Computed values

## Pb2Nb2O7 (Fd-3m), -2.4% biaxial strain in the (001) plane
DFT-LDA results
m$_{e}$*: 0.90 mₑ

## VGa3 (Pm-3n), at 15 GPa
DFT (PBEsol) results
remark: not the ground state; doubtful
lattice parameter a: 4.793 Å
ρ$_{calc}$: 7.845 g cm⁻³
mean distance to the closest neighbouring atom: 2.467 Å
minimum first-shell coordination distance d$_{min}$ of Ga: 2.397 Å
longest center-to-vertex distance in the Ga coordination polyhedron: 2.935 Å
relative volume change: -12.14 %

## tetragonal KYCo$_{2}$O$_{6}$ (P4/mmm, No. 123)
MACE-MPA-0 (machine-learned potential) results
remark: without LO-TO splitting
highest Γ-point phonon frequency: 501 1/cm

## tetragonal Fe$_{2}$Si$_{3}$ (P$\bar{4}$c2, No. 116), +0.75% uniaxial strain parallel to [100]
DFT (PBEsol) results
remark: doubtful: the gap is so narrow that the bands may be inverted
m$_{e}$*: 2.04 mₑ

## MgZn2In2O6 (R3m), +1.6% biaxial strain in the (0001) plane
DFT (PBE) results
calculated minimum vertical band gap: 0.890 eV

## PdTe2 (P-3m1), on the lattice of NiTe2
LAK results
DOS within ~0.2 eV of E$_{F}$: 0.456 states/eV per atom

## monoclinic GaAl$_{5}$P$_{6}$ (Pm, No. 6)
HSE06@PBE results
calculated minimum vertical band gap: 2.294 eV

## Y2Cl3 (C2/m), +3.6% biaxial strain in the (001) plane, other dimensions held
HSE06@PBE results
calculated minimum vertical band gap: 1.340 eV
experimental value: Y2Cl3 (C2/m): optical gap 1.14 eV (at room temperature, from optical reflectance, on a pressed powder)

## m-HfO$_{2}$, under 2.5 GPa
HSE06@PBE results
calculated band gap: 5.91 eV
experimental value: HfO2 (monoclinic, P21/c) at ambient pressure: band gap 6.0 eV (approximate)

## orthorhombic HfGe$_{2}$VO$_{8}$ (C222, No. 21)
DFT (PBE) results
magnetic moment: 0.08 μB per atom

## monoclinic Ga$_{6}$Se$_{7}$ (P2$_{1}$/m, No. 11)
DFT-LDA results
V/N: 20.7 Å3/atom

## cubic BaSrTi$_{2}$O$_{6}$ (Fm$\bar{3}$m, No. 225), -4.5% uniaxial strain parallel to [111]
DFT (PBEsol) results
calculated band gap: 1.62 eV
experimental value: Ba0.5Sr0.5TiO3 (alloy, Pm-3m): optical gap 3.2 eV (film, spin-coated at 8000 rpm on Si, annealed at 850 C, Tauc plot from reflectance)

## cubic KCdI$_{3}$ (Pm$\bar{3}$m, No. 221), under 2 GPa
CHGNet 0.3.0 (machine-learned potential) results
lowest q = 0 optical phonon frequency ν$_{opt}$ (minus sign if imaginary): -50.04 1/cm

## tetragonal Ir$_{3}$Ni$_{2}$Si$_{10}$ (I4/mmm, No. 139)
DFT (PBE) results
V/N: 14.7 Å3/atom

## monoclinic SnSiO$_{4}$ (P2, No. 3), +2% uniaxial strain parallel to [010]
PET-OMat-S (machine-learned potential) results
V/N: 14.9 Å3/atom

## trigonal YAlN$_{2}$ (P3m1, No. 156)
GW (G₀W₀@PBE) results
calculated minimum vertical band gap: 3.519 eV